First-principles data

According to PBEsol, BaMn2NP (Cmcm) (at 10 GPa) (remark: not the ground state) has a net moment of 0.35 μB per atom.
According to OFR2, Co4NiVS8 (cobalt nickel vanadium sulfide) (R3m) (under biaxial strain of +3% in the (0001) plane) has a net moment of 0.20 μB per atom.
At the PBEsol level, intermetallic Fe9Al2Ga (C2/m) (Immm atomic arrangement) shows a net moment of 1.45 μB per atom.
At the r2SCAN level, IrCo3Ni (Imm2) shows a net moment of 0.00 μB per atom.
At the vdW-DF2 level, uranium nitride chloride (UNCl) (P4/nmm) shows a net moment of 0.67 μB per atom.
At the PBEsol+SOC level, CoTiF6 (Fm-3m) shows a net moment of 0.37 μB per atom.
At the rev-vdW-DF2 level, CuP2MoSe6 (C2/c) shows a net moment of 0.29 μB per atom.
According to PBEsol, rhombohedral vanadium sesquioxide (at 6 GPa) has a net moment of 0.43 μB per atom.
At the LC-ωPBE level, double perovskite Ba2GdSbO6 shows a net moment of 0.70 μB per atom.
At the BEEF-vdW level, intermetallic CrAu5 (C2/m) (+2% [001] uniaxial strain, lateral dimensions fixed) shows a net moment of 0.00 μB per atom.
At the SCAN+rVV10 level, intermetallic MnFePtNi5 (Amm2) shows a net moment of 1.36 μB per atom.
According to mBEEF, Y2MnS4 (Fd-3m) (+3% uniaxial strain along [001]) has a net moment of 0.71 μB per atom.
According to r2SCAN+SOC, ordered CrSCl0.5I0.5 (Pmm2) has a net moment of 1.00 μB per atom.
According to SOGGA11, intermetallic Co2NiIr2Al5 (P1) (Cm atomic arrangement) has a net moment of 0.09 μB per atom.
According to r2SCAN, intermetallic FeCoPtNi (Pmmm) (under biaxial strain of -1% in the (001) plane) has a net moment of 1.47 μB per atom. Experimentally, unstrained Fe0.25Co0.25Ni0.25Pt0.25 (alloy, Fm-3m) has a saturation moment per atom of 1.464 μB (magnetization isotherm at 50 K).
At the r2SCAN level, intermetallic MnCo6Ga6 (Immm) shows a net moment of 1.00 μB per atom.